Calculated properties

r2SCAN+rVV10 gives an InBiTe2(10-17) slab (R-3m) a surface energy of 0.38 J/m2.

r2SCAN+rVV10 predicts that VInO4 (I-4) has an energy of formation of -2.10 eV/atom.

r2SCAN gives AlSc4N3 (P63/mmc) a bulk modulus of 147 GPa.

PBEsol gives Ba7TiO16 (Cm) an energy of formation of -2.03 eV/atom.

RPBE predicts that a BaGe2(210) slab (Pnma) has an adsorption energy of O by RPBE of -0.42 eV, an adsorption energy of CO by RPBE of -0.20 eV and an adsorption energy of O less that of CO by RPBE of -0.22 eV.

r2SCAN predicts that aluminum in an interstitial position (Al(i)) in Hf4CN3 (R-3m) (remark: with one N atom pushed out of its site, with the framework broken) has a binding energy of one added Al atom of -7.95 eV.

HSE06 predicts that ordered Cd0.2Zn0.8Se (I-4m2) has a calculated least direct gap of 2.17 eV and a calculated band gap with spin-orbit coupling of 2.03 eV. Measurements on Cd0.2Zn0.8Se (alloy, zincblende, F-43m) find a band gap of 2.37 eV (film, 300 K, spectroscopic ellipsometry).

HSE06 predicts that BaSnO3 (R-3) has a volume of 16.1 Å³/atom. As measured, BaSnO3 (Pm-3m) has a volume of 13.87 Å³/atom (diffraction).

r2SCAN gives SrPdIn (Pnma) a net moment of 0.00 μB/atom.

HSE06 predicts that Lu7Ru2S2 (Imm2) has a calculated band gap of 0.00 eV.

PBEsol gives a PbZr2C MAX phase(10-12) slab a surface energy of 1.81 J/m2.

HSE06 predicts that Mo3GdBaKO12 (C2) has a calculated band gap of 5.10 eV.

r2SCAN gives cubic Ta2CaO6 a calculated band gap of 3.00 eV. In the lab, Ta2CaO6 (phase not stated) shows a band gap of 4.0 eV.

r2SCAN predicts that orthorhombic Bi2SiO5 (Cmc21) (spin polarization neglected) has a density of 7.82 g/cm³ and a cohesive energy of 4.91 eV/atom.

r2SCAN+rVV10 predicts that AlHg2CuTe4 (Pmn21) has a density of 6.79 g/cm³, an energy above competing phases of 7 meV/atom and a cohesive energy of 2.68 eV/atom.

r2SCAN+rVV10 gives anduoite (RuAs2) a net moment of 0.00 μB/atom.

r2SCAN predicts that Mn3Ni (P63/mmc) has a largest atomic moment of 3.70 μB, a magnetisation of 0.80 T, a size of the spin polarisation at Fermi level of 39 % and a lead of parallel spins over the best other order of -199 meV per magnetic atom.

r2SCAN predicts that a Zn2HgMgSe4(110) slab (I-42m) has a surface energy of 0.38 J/m2.

r2SCAN predicts that the (001) surface of PdCu4 (P42/m) has a surface energy of 1.74 J/m2.

r2SCAN+rVV10, against HSE06's band edges predicts that hydrogen in an interstitial position (H(i)) in Ga2Sr3N4 (Pnna) has a defect's deepest level, from the nearer band edge of 0.51 eV, a defect's donor level, below the conduction-band bottom of 0.51 eV, a defect's acceptor level, above the valence-band top of 2.30 eV and a formation energy of interstitial H⁺ at the valence-band top of -1.09 eV.

r2SCAN+rVV10 predicts that PbSc3O (Pm-3m) has a shear modulus of 32 GPa and a Young's modulus of 87 GPa.

r2SCAN gives Ga2Ru (Fddd) a shear modulus of 100 GPa and a Young's modulus of 254 GPa.

r2SCAN predicts that Zr3Te (I-4) has a density of 7.25 g/cm³, an energy above competing phases of -20 meV/atom, a cohesive energy of 5.41 eV/atom and a states at Fermi level of 0.70 per eV per atom.

r2SCAN predicts that a neutral vacancy on the iron sublattice (V(Fe)) in Ir3Fe (Pm-3m) has a change of the net moment by a vacancy of 4.17 μB.